DFT results

Q: What does PET-MAD-S 1.6 (machine-learned potential) give for MgLu (space group P-6m2)?
A: The bulk modulus K is 41 GPa.

Q: What does SevenNet-0 (machine-learned potential) give for FeCoNi (space group I4mm, #107) (remark: doubtful: it relaxed to a cell whose proportions differ from the given one's by over 8%)?
A: The bulk modulus K is 57 GPa.
When FeCoNi (alloy, Fm-3m) is measured, the bulk modulus is 177 GPa (from single-crystal sound velocities).

Task: estimate the PET-OMAD-S (machine-learned potential) result for Sn2GeSi (space group R-3m, #166).
Answer: bulk modulus K 52 GPa

Task: estimate the PBE+D3(BJ) result for Bi5SbSe4Te5 (space group P3m1, #156).
Answer: bulk modulus K 39 GPa